DFT results

- Ga₂AlAsSb₂ [Imm2, No. 44]: DFT (PBEsol) computed width of the largest electronic gap close to EF 0.558 eV, computed occupied-unoccupied gap 0.558 eV
- InGaTe2 [P-6m2]: r²SCAN+rVV10 (remark: doubtful: it includes the strain energy of another functional's geometry) enthalpy of formation -0.41 eV/atom
- Si-I, Ge_Si, site fraction 1/54: LAK computed width of the largest electronic gap close to EF 1.163 eV, computed occupied-unoccupied gap 1.163 eV [lab value: undoped Si (diamond cubic, Fd-3m): band gap = 1.12 eV (300 K, absorptance spectroscopy with Tauc analysis)]
- cooperite (PtS), (101) face, 9.0 Å thick layer: DFT (PBEsol) computed min. direct gap 0.616 eV [lab value: bulk PtS (P42/mmc): optical gap = 0.8 eV (300 K, direct)]
- beta-GaS [P63/mmc], sheet, 1 layer: optB88-vdW E_vac − E_VBM 6.39 eV [lab value: GaS (P63/mmc): ionisation energy = 6.5 eV (ultraviolet photoemission in ultrahigh vacuum)]
- ordered GaAs₀.₂₅P₀.₇₅ [P4̄3m, No. 215]: DFT (PBE) birefringence Δn (ne − no) 0.000
- zinc-blende GaP, (110) face, 5.8 Å thick layer: DFT (PBE) average nearest-neighbor distance 2.362 angstrom, slab thickness d between the centres of the outermost atoms 4.310 angstrom, shortest interatomic distance 2.345 angstrom
- Hf₄CN₂ [I4̄m2, No. 119]: PET-OMAD-S (machine-learned potential) elastic stiffness coefficient c44 113.8 GPa
- Ta₂O₅ [Pmmn, No. 59], (100) face, 9.6 Å thick layer: HSE06@PBE computed Eg 4.20 eV [lab value: bulk Ta2O5 (Amm2): band gap = 4.0 eV (powder, diffuse reflectance)]
- VMoO₅ [P4/n, No. 85], N_O (1-fold site), 10% N substitution: DFT (r2SCAN) (remark: doubtful: the cell's symmetry or starting geometry may have kept it from a lower structure) cell length a 6.681 angstrom, cell length c 4.285 angstrom, change in average atomic volume 3.836 %
- Li₂GaPTe [P4/mmm, No. 123], (110) face, 7.7 Å thick layer: DFT (PBEsol) (remark: doubtful: it includes the strain energy of another functional's geometry) surface energy per unit area 0.45 J/m²
- TlF-I, two-dimensional crystal, N = 2 layers: DFT (PBE) orientationally averaged effective hole mass (harmonic average) 1.180 m_e
- Ga4TeSe3 [P3m1], Zn substituting for Ga (site 2 of 4), 1 in 16: PBE+D3(BJ) (remark: doubtful) substitution energy E_sub 0.58 eV
- Y₂Al₃SnSi [Cm, No. 8]: DFT (PBEsol) D(E) averaged from about 0.4 eV below to about 0.4 eV above EF 0.299 states/eV per atom
- AgI [I-4m2], S substituting for I, under +3% of biaxial strain in the (001) plane, 1 in 16: hybrid DFT (HSE06) (remark: doubtful) net spin magnetization integrated over the cell 1 μ_B
- Ti₃VO₈ [Cmmm, No. 65], v_Ti⁰ (site 1 of 2), relative to the pure elements, supercell of 24 atoms: DFT (r2SCAN) (remark: doubtful: it includes the strain energy of another functional's geometry) E_f 11.88 eV
- wurtzite MgTe, (101̄0) face, 4.0 Å thick layer: DFT-LDA CBM depth below vacuum 3.29 eV
- layered alpha-LiAlO₂: DFT (PBEsol) cell length a 2.802 angstrom, cell length c 14.19 angstrom [lab value: a = 2.801, c = 14.214 Å (α, NaHF2 type)]
- ordered Hf₀.₅Zr₀.₅O₂ [P2₁/m, No. 11], (010) face, 3.6 Å thick layer: DFT-LDA computed Eg 3.62 eV
- CdZnSSe [P3m1, No. 156]: Stillinger-Weber (force field) average volume per atom 23.8 Å^3/atom
- ordered Ba₀.₅Sr₀.₅O [R3̄m, No. 166], (112̄0) face, 9.6 Å thick layer: DFT (PBEsol) E_vac − E_VBM 2.85 eV
- ordered Ga₀.₅Al₀.₅N [R3m, No. 160], Sn_Ga (site 2 of 4), 8.33% Sn substitution: rev-vdW-DF2 (remark: doubtful) net spin magnetization integrated over the cell 0.253 μ_B, largest atomic spin magnetic moment 0.028 μ_B
- rutile VO₂ [P4₂/mnm, No. 136], (100) face, 9.1 Å thick layer: DFT (r2SCAN) (remark: doubtful) workfunction 5.81 eV [lab value: VO2 (P21/c): work function = 4.81 eV]
- InGaPAs [R3m], (11-20) surface, 6.2 Å film: DFT (PBE) CBM depth below vacuum 4.57 eV
- CrFeB4 [P-6m2], Ni substituting for Fe, 1 in 4: RPBE D(E) averaged from about 0.4 eV below to about 0.4 eV above EF 0.455 states/eV per atom
- ordered AlP₀.₅As₀.₅ [R3m, No. 160], (112̄0) face, 15.8 Å thick layer: DFT-LDA computed min. direct gap 1.446 eV
- Fe₆PtGe [P4/mmm, No. 123]: DFT (PBE) average volume per atom 12.5 Å^3/atom
- L12 NbZn3 [Pm-3m], Cd substituting for Zn, 1 in 24: DFT (r2SCAN) D(E) averaged from about 0.4 eV below to about 0.4 eV above EF 0.338 states/eV per atom
- ZrTiGe₂Si₂ [C2, No. 5], (100) face, 6.6 Å thick layer: DFT (r2SCAN) average nearest-neighbor distance 2.592 angstrom, slab thickness d between the centres of the outermost atoms 4.617 angstrom, shortest interatomic distance 2.517 angstrom
- AgAl₃ [C2/m, No. 12], V_Al⁰ (next to 3 Ag and 9 Al), 36-atom supercell: PBE+D3(BJ) D(E) averaged from about 0.4 eV below to about 0.4 eV above EF 0.378 states/eV per atom
- L10 NiFe, Cᵢ⁰, biaxial ε∥ = -4.5% on (001), 32 atoms/cell: DFT (PBEsol) (remark: doubtful) largest atomic spin magnetic moment 2.368 μ_B
- ordered Sc₀.₅In₀.₅N [Cm, No. 8]: DFT (PBEsol) average volume per atom 11.8 Å^3/atom